Compound, Symmetry, Case, expt., Theory, Remark, Result
Ta1 Ti1 W6, No. 123, -, -, WC, doubtful, mean density of states in a window of roughly ±0.2 eV centred on EF 0.562 states/eV per atom
Nb1 Rh1, No. 10, under 12 GPa, -, optB86b-vdW, -, mean density of states in a window of roughly ±0.2 eV centred on EF 0.950 states/eV per atom
Ca1 Ir2 P1 Si1, No. 107, lattice fixed to that of CaCo2SiP, -, GGA-PBEsol, -, mean density of states in a window of roughly ±0.2 eV centred on EF 0.324 states/eV per atom; directionally averaged bare plasma frequency 4.628 eV; basal-plane Drude plasma energy ħω_p 4.091 eV; intraband plasma frequency ωp (E ∥ c) 5.549 eV; directionally averaged resistivity–mean free path product 14.76 10⁻¹⁶ Ω m²; basal-plane ρλ 17.98 10⁻¹⁶ Ω m²
Ag1 Mg1 Y2, No. 99, -, -, vdW-DF, -, mean density of states in a window of roughly ±0.2 eV centred on EF 1.235 states/eV per atom; Fermi velocity averaged over the Fermi surface 2.415 10⁵ m/s
Hf1 P2 S2 Zr1, No. 44, -, -, r2SCAN+SOC, -, mean density of states in a window of roughly ±0.2 eV centred on EF 0.157 states/eV per atom
B1 cadmium(II) oxide, -, -0.8% [001] uniaxial strain, -, DFT-LDA, -, mean density of states in a window of roughly ±0.2 eV centred on EF 0.194 states/eV per atom; Fermi velocity averaged over the Fermi surface 2.314 10⁵ m/s; strain energy 0.468 meV atom⁻¹; uniaxial stress (tension positive) -1.559 GPa
Ag2 Cu3 Ta1, No. 99, -, -, HSE06 hybrid DFT, -, mean density of states in a window of roughly ±0.2 eV centred on EF 0.439 states/eV per atom
Ge2 Ni1 Ru1 Sr1, No. 119, under biaxial strain of +1.5% in the (001) plane, -, r2SCAN+rVV10, -, mean density of states in a window of roughly ±0.2 eV centred on EF 0.394 states/eV per atom; strain energy 4.643 meV atom⁻¹; direction-averaged in-plane stress σip (positive for tension) 2.668 GPa
Au1 Pt2 Ru1, No. 123, -, -, LAK, -, mean density of states in a window of roughly ±0.2 eV centred on EF 1.072 states/eV per atom; Fermi velocity averaged over the Fermi surface 3.510 10⁵ m/s
Mn1 O1 Zr3, No. 221, -1% [110] uniaxial strain, -, PBEsol+U, -, mean density of states in a window of roughly ±0.2 eV centred on EF 0.954 states/eV per atom; spin polarization P close to the Fermi level -33.35 %; highest spin moment of any atom 4.282 μ_B
Ag8 Nb1 V1, No. 65, -, -, WC, -, mean density of states in a window of roughly ±0.2 eV centred on EF 0.612 states/eV per atom
Ru3 W1, No. 65, lattice fixed to that of WMo3, -, r2SCAN meta-GGA, -, mean density of states in a window of roughly ±0.2 eV centred on EF 1.803 states/eV per atom; Fermi velocity averaged over the Fermi surface 2.731 10⁵ m/s; directionally averaged bare plasma frequency 5.848 eV; directionally averaged resistivity–mean free path product 5.779 10⁻¹⁶ Ω m²
Hf1 Se2 Sn1 Te2, No. 12, "biaxially strained by +2% in the (100) plane, cell otherwise fixed", -, rVV10, -, mean density of states in a window of roughly ±0.2 eV centred on EF 0.495 states/eV per atom; strain energy 6.792 meV atom⁻¹; direction-averaged in-plane stress σip (positive for tension) 1.719 GPa
La2 Pd1 Si3, No. 25, "biaxially strained by +3% in the (001) plane, cell otherwise fixed", -, r2SCAN meta-GGA, -, mean density of states in a window of roughly ±0.2 eV centred on EF 0.404 states/eV per atom; strain energy 23.92 meV atom⁻¹; direction-averaged in-plane stress σip (positive for tension) 5.393 GPa
C1 Si3, No. 187, -, -, r2SCAN meta-GGA, -, mean density of states in a window of roughly ±0.2 eV centred on EF 0.131 states/eV per atom
Mo1 Si6 Ti2, No. 21, -, -, mBEEF, -, mean density of states in a window of roughly ±0.2 eV centred on EF 0.272 states/eV per atom
Ba1 Ir2 Ru1, No. 160, lattice fixed to that of BaIr2Ni, -, r2SCAN meta-GGA, -, mean density of states in a window of roughly ±0.2 eV centred on EF 1.164 states/eV per atom; Fermi velocity averaged over the Fermi surface 2.591 10⁵ m/s
Cu1 Rh2 Ta1, No. 123, -, -, optB88-vdW, -, mean density of states in a window of roughly ±0.2 eV centred on EF 0.180 states/eV per atom; Fermi velocity averaged over the Fermi surface 5.313 10⁵ m/s
Te4 Zr1, No. 124, -, -, BEEF-vdW, -, mean density of states in a window of roughly ±0.2 eV centred on EF 0.272 states/eV per atom
Ta3 Ti2, No. 139, -, -, HSE06 hybrid DFT, -, mean density of states in a window of roughly ±0.2 eV centred on EF 1.462 states/eV per atom
CuAl2-type iron digermanide, -, under biaxial strain of +0.8% in the (110) plane, unstrained FeGe2 (I4/mcm): ordered moment 1.2 μB (for Fe), GGA-PBEsol, -, mean density of states in a window of roughly ±0.2 eV centred on EF 0.508 states/eV per atom; spin polarization P close to the Fermi level -24.62 %; highest spin moment of any atom 1.199 μ_B; strain energy 1.778 meV atom⁻¹; direction-averaged in-plane stress σip (positive for tension) 2.522 GPa
Mn1 Pd5, No. 65, -, -, DFT-LDA, -, mean density of states in a window of roughly ±0.2 eV centred on EF 1.251 states/eV per atom; spin polarization P close to the Fermi level 16.24 %; highest spin moment of any atom 3.739 μ_B
Cu3AsS4, P-43m, +2% biaxial strain in the (111) plane, -, r2SCAN+SOC, -, mean density of states in a window of roughly ±0.2 eV centred on EF 0.326 states/eV per atom; strain energy 6.537 meV atom⁻¹; direction-averaged in-plane stress σip (positive for tension) 2.728 GPa
WC-type tantalum mononitride, -, -, -, optB88-vdW, -, mean density of states in a window of roughly ±0.2 eV centred on EF 0.034 states/eV per atom
Ag1 In1 Li1 Zn1, No. 216, -, -, r2SCAN meta-GGA, -, mean density of states in a window of roughly ±0.2 eV centred on EF 0.241 states/eV per atom; Fermi velocity averaged over the Fermi surface 13.09 10⁵ m/s
Au1 Mg1 Si2 Sr1, No. 119, -, -, r2SCAN meta-GGA, -, mean density of states in a window of roughly ±0.2 eV centred on EF 0.225 states/eV per atom; directionally averaged bare plasma frequency 4.514 eV; basal-plane Drude plasma energy ħω_p 4.643 eV; intraband plasma frequency ωp (E ∥ c) 4.243 eV; directionally averaged resistivity–mean free path product 20.79 10⁻¹⁶ Ω m²; basal-plane ρλ 20.36 10⁻¹⁶ Ω m²
LaHf2Ga2, I4/mmm, -, -, PBEsol+SOC, -, mean density of states in a window of roughly ±0.2 eV centred on EF 1.191 states/eV per atom
MoAg, P21/m, -, -, GGA-PBEsol, -, mean density of states in a window of roughly ±0.2 eV centred on EF 0.531 states/eV per atom; G_Hill 67.38 GPa; E_VRH 179.7 GPa; directionally averaged bare plasma frequency 5.142 eV; directionally averaged resistivity–mean free path product 10.78 10⁻¹⁶ Ω m²; isotropic Poisson ratio (VRH) 0.333
Cr3 N1, No. 182, under biaxial strain of -3% in the (0001) plane, -, HSE06 hybrid DFT, -, mean density of states in a window of roughly ±0.2 eV centred on EF 0.577 states/eV per atom; strain energy 30.67 meV atom⁻¹; direction-averaged in-plane stress σip (positive for tension) -17.68 GPa
ordered ZrS1.5Te0.5, No. 156, under biaxial strain of -1% in the (0001) plane, -, DFT-LDA, -, mean density of states in a window of roughly ±0.2 eV centred on EF 0.250 states/eV per atom
Ag2 Ba1 Ca1 Sn2, No. 44, under biaxial strain of -1.5% in the (100) plane, -, r2SCAN+SOC, -, mean density of states in a window of roughly ±0.2 eV centred on EF 0.269 states/eV per atom; strain energy 3.089 meV atom⁻¹; direction-averaged in-plane stress σip (positive for tension) -1.220 GPa
Au1 Ga3 Ni4, No. 123, -, -, GGA-PBEsol, -, mean density of states in a window of roughly ±0.2 eV centred on EF 0.560 states/eV per atom; G_Hill 45.05 GPa; E_VRH 124.8 GPa; C11 263.8 GPa; C12 112.7 GPa; C13 169.4 GPa